Experimentally, SnS2 (P-3m1) has a formation enthalpy of -153.6 kJ/mol (hexagonal, 298.15 K). According to r2SCANh, 2H-tin(IV) sulfide (space group P$\bar{3}$m1) has a ΔE$_{f}$ of -0.49 eV atom⁻¹.
When ZnS (P63mc) is measured, the volume is 19.81 Å³/atom (diffraction). According to GGA-PBEsol, wurtzite ZnS (space group P63mc) has a mean atomic volume of 19.2 Å³/atom.
When RuAs2 (Pnnm) is measured, the volume is 16.61 Å³/atom (diffraction). At the B3LYP level, marcasite-type ruthenium diarsenide (space group Pnnm) shows a mean atomic volume of 17.5 Å³/atom.
In the lab, SrIn2O4 (Pnma) shows a band gap of 3.6 eV (tunnel structure). According to PBEsol-1/2, CaFe2O4-type strontium indium oxide (on the r2SCAN structure) has a calculated band gap of 3.97 eV.
According to r2SCAN+D4, NaCl-type lanthanum monotelluride has a single-crystal elastic constant C33 of 151 GPa, a single-crystal elastic constant C44 of 9.5 GPa and a single-crystal elastic constant C66 of 9.5 GPa.
Experiment gives ZrO2 (P21/c) a = 5.145, b = 5.208 Å (monoclinic (baddeleyite), on the paper's own axes). According to GGA-PBEsol, monoclinic ZrO2 (space group P21/c) has a lattice parameter along the a axis of 5.128 Å, a length of lattice vector b of 5.211 Å, a lattice parameter c of 5.296 Å and a lattice parameter β of 99.61 degrees.
Measurements on LaB6 (Pm-3m) find a = 4.154 Å (cubic hexaboride, 200 K, neutron powder diffraction). According to r2SCAN+D4, lanthanum hexaboride (space group Pm$\bar{3}$m) has a lattice parameter along the a axis of 4.140 Å.
Measurements on CrN (Fm-3m) find an ordered moment of 2.4 μB (for Cr, in the orthorhombic phase below the Néel point, by neutron diffraction). At the PBE0 level, rock-salt chromium mononitride shows a spin moment per Cr atom of 2.43 μB.
In the lab, ScRh3 (Pm-3m) shows a = 3.9 Å (Cu3Au type). At the vdW-DF2 level, ScRh3 (space group Pm-3m) shows a lattice parameter along the a axis of 4.030 Å.
At the HSE06 with spin-orbit coupling level, Lu$_{7}$CsS$_{11}$ (space group Cmce) (on the r2SCAN+rVV10 structure) shows a calculated band gap of 2.74 eV.
In experiments on FeCr2O4 (Fddd), the band gap is 2.5 eV (single crystal, 10 K, optical conductivity onset from reflectivity). At the B3LYP level, FeCr2O4 (space group Fd-3m) shows a calculated direct band gap of 3.16 eV.
As measured, Pt3Lu (Pm-3m) has a volume of 16.33 Å³/atom (diffraction). According to vdW-DF3-opt2, L12 Pt$_{3}$Lu has a mean atomic volume of 16.7 Å³/atom.
In the lab, NbN (Fm-3m) shows a volume of 10.57 Å³/atom (diffraction). At the rVV10 level, cubic niobium mononitride shows a mean atomic volume of 11.1 Å³/atom.
In the lab, V2Ta (Fd-3m) shows a shear modulus of 47.8 GPa (10 K, resonant ultrasound spectroscopy) and a Poisson's ratio of 0.375 (300 K, resonant ultrasound spectroscopy). In the lab, V2Ta (alloy, Im-3m) shows a Young's modulus of 143.8 GPa (295 K, resonant ultrasound spectroscopy). At the PBE+D3 level, C15 V$_{2}$Ta (space group Fd$\bar{3}$m) shows a modulus of elasticity in shear (isotropic) of 40.2 GPa, a Young's modulus of a randomly oriented polycrystal of 113 GPa, an isotropic Poisson's ratio of 0.411, a single-crystal elastic constant C11 of 279 GPa, a single-crystal elastic constant C12 of 179 GPa and a single-crystal elastic constant C13 of 179 GPa.
Experiment gives MnBr2 (P-3m1) an ordered moment of 5 μB (trigonal, for Mn, 1.35 K). According to rev-vdW-DF2, manganese dibromide (space group P$\bar{3}$m1) has a spin moment per Mn atom of 4.37 μB.
Experimentally, Ga2Se3 (Cc) has a band gap of 1.96 eV (β, 300 K, indirect, electroabsorption). At the G₀W₀@r2SCAN, plus r2SCAN's shift by spin-orbit coupling level, monoclinic digallium triselenide (on the r2SCAN structure) shows a calculated band gap of 2.41 eV.